First-principles data

Compound; Symmetry; Theory; Shear modulus [GPa]; Young's modulus [GPa]; Poisson ratio; Density [g/cm³]; Hydrostatic bulk modulus [GPa]; Universal anisotropy index; lab value
ZnAuAgHf; F-43m; r2SCAN meta-GGA; 24.2; 68.8; 0.42; 13.2; 142; 13; -
InFe4Zr; F-43m; r2SCAN meta-GGA; 57.5; 150; 0.30; 8.05; 125; 1.0; -
Pt3Al; P4/mbm; r2SCAN meta-GGA; 83.4; 224; 0.35; 17.2; 242; 0.30; Pt3Al (phase not stated): density 17.453 g/cm³ (X-ray)
Mn2GaV2Se8; Imm2; r2SCAN meta-GGA; 26.8; 68.3; 0.28; 5.30; 50.6; 0.56; -
rhombohedral B13C2; -; r2SCAN meta-GGA; 165; 399; 0.21; 2.46; 229; 0.55; "shear modulus 203 GPa, Young's modulus 480 GPa, bulk modulus 222 GPa (trigonal boron carbide, ordered, single crystal, 293 K, single-crystal XRD in diamond anvil cell); B6.5C (alloy, R-3m): density 2.44 g/cm³ (X-ray)"
Ga3Pd2Mg2; C2/m; r2SCAN meta-GGA; 42.9; 111; 0.30; 6.58; 90.6; 0.81; -
YLaTe6; Amm2; r2SCAN+rVV10; 24.7; 62.5; 0.27; 6.62; 40.3; 1.8; -
tetragonal perovskite PTO; -; r2SCAN meta-GGA; 43.9; 110; 0.25; 7.60; 40.7; 6.3; Young's modulus 81 GPa (298 K), Poisson's ratio 0.2 (perovskite, ceramic, approximate), density 7.9 g/cm³ (single crystal), bulk modulus 88 GPa (tetragonal perovskite, single crystal, Brillouin light scattering)
YRhPdAu; Pmmm; r2SCAN meta-GGA; 61.3; 161; 0.32; 11.8; 147; 0.43; -
Y2NiRu; P4/mmm; r2SCAN meta-GGA; 48.2; 125; 0.30; 7.24; 103; 0.35; -
BiGa2Sr5; I4/mcm; r2SCAN meta-GGA; 18.5; 45.3; 0.22; 4.55; 27.3; 0.50; -
C4H20N4O6P2Zn; P2_1/c; r2SCAN+rVV10; 9.3; 25.2; 0.36; 1.96; 28.5; 2.3; -
YMg5Rh; Cmcm; r2SCAN meta-GGA; 27.6; 70.7; 0.28; 3.42; 53.6; 1.4; -
Ga4PdRh3Y2; P-4m2; r2SCAN meta-GGA; 28.3; 79.3; 0.40; 8.13; 134; 0.37; -
LiCa2Ge3; Pnnm; r2SCAN meta-GGA; 36.2; 86.9; 0.20; 3.78; 48.1; 0.14; -
ScTi2N; Cmmm; r2SCAN meta-GGA; 74.4; 186; 0.25; 4.25; 126; 0.51; -